DFT results

At the PET-MAD-S 1.6 (machine-learned potential) level, a Cl_i (q = 0) center in rhombohedral SnCdNa2Cl6 (space group R3) (40-atom simulation cell, with respect to the elemental phases) shows an E_f of 0.19 eV.
At the r2SCAN+D3(BJ) level, trigonal ordered NbSe0.25S1.75 (space group P3m1) shows a formation enthalpy of -1.22 eV/atom.
At the PET-OMAD-S (machine-learned potential) level, monoclinic LuLa3Te2SeS (space group Pm) shows a mean atomic volume of 27.8 Å³ per atom.
According to r2SCAN+rVV10, a Sn_Bi center (site 1 of 2) in trigonal InBi2Sb3Te9 (space group P3m1) (1/6 substitution) has a ΔE_sub of 0.26 eV.
According to SOGGA, rhombohedral Sn4Cu2Ag (10-11) (space group R-3m) (11.2 Å thick film) (remark: doubtful) has a mean density of states in a window of roughly ±0.2 eV centred on E_F of 0.442 states/eV per atom.
At the PBEsol level, Zn substituting for Mn in La3MnAlS7 (space group P63) (1 in 4) (remark: not the ground state) shows a unit-cell parameter a of 10.10 angstrom, a c of 5.967 angstrom, an average distance from the dopant site to its 6 nearest neighbors of 2.560 angstrom and a relative variation of the volume per atom of -0.163 %.
At the HSE06 level, trigonal Al11Co (space group P-3m1) shows a mean density of states in a window of roughly ±0.4 eV centred on E_F of 0.363 states/eV per atom, a spin polarisation near the Fermi level of -6.29 % and a largest single-site spin moment (m_max) of 1.463 Bohr magnetons.
According to r2SCAN, monoclinic SnNi3Sc2Ge (space group Pm) has a formation enthalpy of -0.63 eV/atom.
According to PET-OMAD-S (machine-learned potential), a Pb_In center (site 2 of 2) in orthorhombic Al3In4Sb7 (space group Imm2) (1/8 substitution) has a ΔE_sub of 0.75 eV.
At the optB88-vdW level, monoclinic Na5H4F (110) (space group C2/m) (9.5 Å thick film) shows an E_vac − E_CBM of 1.12 eV.
At the MS-PBEl level, an Au_Pd center in trigonal PdTe2 (space group P-3m1) (1/9 substitution) (remark: doubtful: it includes the strain energy of another functional's geometry) shows a ΔE_sub of 0.86 eV.
According to r2SCAN, a (001) film of Fe2PdNi6 (about 7 Å thick (on the ordered crystal's own axes)) has a magnetic moment of 1.22 μB per atom.
According to PBEsol, the (100) surface of Ba3Al4 (space group Immm) (11.4 Å film) has a mean density of states in a window of roughly ±0.2 eV centred on E_F of 1.103 states/eV per atom.
According to r2SCAN, orthorhombic Sn4AuRb3 (space group Pmmn) has a mean atomic volume of 39.8 Å³ per atom.
At the r2SCAN-L level, a Ga_Pt center in L12 Pt3Mn (1/24 substitution) shows a mean density of states in a window of roughly ±0.4 eV centred on E_F of 0.689 states/eV per atom, a spin polarisation near the Fermi level of 24.03 %, a net magnetic moment of the simulation cell (spin only) of 35.44 Bohr magnetons and a largest single-site spin moment (m_max) of 3.937 Bohr magnetons.
At the LAK level, tetragonal NaBGeO4 (100) (space group I-4) (4.8 Å thick film) shows an E_vac − E_CBM of 1.08 eV.
According to vdW-DF, the (110) surface of Rh5Pd (space group P4/mmm) (5.7 Å film) (remark: doubtful: it includes the strain energy of another functional's geometry) has a specific surface energy of 2.02 J/m^2.
According to HSE06, tetragonal FeMn4Ta5 (110) (space group P4/mmm) (8.6 Å thick film) has a theoretical E_g of 0.00 eV.
According to PBEsol, orthorhombic AlFeLi2O4 (space group Pmn2_1) has a unit-cell parameter a of 6.174 angstrom, a b lattice parameter of 5.480 angstrom and a c of 4.953 angstrom.
At the PBEsol level, Co substituting for Ni in SrLaNiO4 (space group I4mm) (1 in 5) (remark: doubtful) shows a ΔE_sub of -0.24 eV.
According to GW (G0W0 from r2SCAN), a Mn_Ta center in M'-TaYO4 (space group P2/c) (1/4 substitution) has a theoretical largest gap near E_F of 2.104 eV and a theoretical E_gap (HOMO-LUMO) of 2.104 eV. When undoped TaYO4 (P2/c) is measured, the band gap is 5.1 eV (powder, absorption edge and luminescence excitation).
At the r2SCAN level, a Pd_Co center in cubic AlCoMn2 (space group F-43m) (1/8 substitution) (remark: doubtful: the run may have ended in a false, metastable or unconverged electronic or spin state) shows a net magnetic moment of the simulation cell (spin only) of 65 Bohr magnetons and a largest single-site spin moment (m_max) of 3.749 Bohr magnetons.
At the HSE06 level, a V_Rh (q = 0) center in tetragonal Al4RhLaSi2 (space group P4/mmm) (32-atom simulation cell, with respect to the elemental phases) (remark: doubtful: it includes the strain energy of another functional's geometry) shows an E_f of 5.12 eV.
At the r2SCAN level, rhombohedral Nb2TaC2 (11-20) (space group R-3m) (6.3 Å thick film) shows a vacuum work function of 3.43 eV.